DFT results

* SiC<sub>3</sub> (Fmm2): LDA volume 8.2 Å³/atom
* Hf8N5 (P-4m2), neutral N vacancy (site 1 of 4), 26-atom cell, N-rich: GGA-PBEsol formation energy 4.18 eV
* ThSi2-type BaGe<sub>2</sub>, (110) surface plane, 8.3 Å film: GGA-PBEsol density of states within about 0.2 eV of the Fermi level 0.428 states/eV per atom
* GaAlN<sub>2</sub> (P3m1), (11-20) surface plane, 4.7 Å film: HSE06@PBE theoretical band gap 2.84 eV
* TaWS<sub>2</sub>Se<sub>2</sub> (P-6m2), Bi<sub>Se</sub>, 1 in 8: LDA (remark: doubtful: it includes the strain energy of another functional's geometry) substitution energy 2.19 eV
* GeSb<sub>2</sub>Te<sub>4</sub> (R3m), ultrathin sheet, 1 layer: r²SCAN (remark: doubtful) electron affinity 4.67 eV
* Zr<sub>3</sub>N<sub>2</sub> (R-3c): GGA-PBE theoretical band gap 0.00 eV
* α-MgCl<sub>2</sub>, ultrathin sheet, 2 layers: HSE theoretical smallest direct gap 7.427 eV [observed: bulk MgCl2 (R-3m): band gap 7.5 eV (estimated from Cl K X-ray emission and absorption spectra)]
* ZrNb3C4 (R-3m), neutral C interstitial, 32-atom cell, from the pure elements: revTPSS (remark: doubtful: it includes the strain energy of another functional's geometry) formation energy 4.13 eV
* Zn2SiO4 (I-42d), Ga substituting for Si, 1 in 4: LDA (remark: doubtful) net spin moment of the cell 1 μB
* LaPtIn (P-62m), (10-10) surface plane, 19.8 Å film: r²SCAN surface energy 1.15 J/m2
* WMoO4Br4 (Pm), sheet, 1 layer: rev-vdW-DF2 cleavage energy 0.11 J/m2
* Ag<sub>2</sub>PdSn (Pmmn), (100) surface plane, 9.4 Å film: GGA-PBEsol surface energy 0.94 J/m2
* ZrTa<sub>2</sub>C<sub>3</sub> (Immm): GGA-PBE volume 11.7 Å³/atom
* FeCoN (Pmn2<sub>1</sub>), (100) surface plane, 5.6 Å film: GGA-PBE magnetic moment 0.81 μB/atom
* CsRbI<sub>2</sub>, (11-20)-oriented slab, about 11 Å thick ({110} on the underlying cubic axes), with K for the outermost Rb: LDA ionization potential 5.48 eV